Calculations on PuLiS2 (R-3m) with r2SCAN yield a volume of 21.6 Å3/atom.
With r2SCAN, we obtain for ZnAgLiF6 (P4_2nm) a volume of 11.7 Å3/atom.
With r2SCAN+rVV10, we obtain for KInPaCl6 (P-31c) a volume of 33.5 Å3/atom.
With r2SCAN, we obtain for OsTcWSc (F-43m) a volume of 15.6 Å3/atom.
Calculations on K8HI4Br3 (R-3m) with r2SCAN+rVV10 yield a volume of 37.7 Å3/atom.
With r2SCAN+U, we obtain for Ni3P4O14 (P2_1/c) a volume of 11.3 Å3/atom.
Calculations on CaK2As2O7 (P2_1/c) with r2SCAN yield a volume of 15.8 Å3/atom. Experiment gives it a volume of 15.85 Å³/atom (diffraction).
With r2SCAN+rVV10, we obtain for RbAtF (I4/mmm) a volume of 31.1 Å3/atom.
Calculations on PuBa2O3 (Cmc2_1) with r2SCAN yield a volume of 23.1 Å3/atom.
With r2SCAN, we obtain for Sn6Rh3Ca (Cmcm) a volume of 22.5 Å3/atom.
Calculations on ZrPbCa2O6 (R3) with r2SCAN yield a volume of 13.7 Å3/atom.
With r2SCAN, we obtain for Cs2BaZn3F12 (R-3m) a volume of 16.4 Å3/atom.
With r2SCAN, we obtain for Ba2PtGa5 (Cmcm) a volume of 23.9 Å3/atom.
Calculations on IrRh2Co2Ca2B4 (Fmmm) with r2SCAN yield a volume of 12.9 Å3/atom.
Calculations on Ni2MgSbO6 (R3) with r2SCAN+U yield a volume of 10.3 Å3/atom.
Calculations on GaRh2Ca8 (Cm) with r2SCAN yield a volume of 29.8 Å3/atom.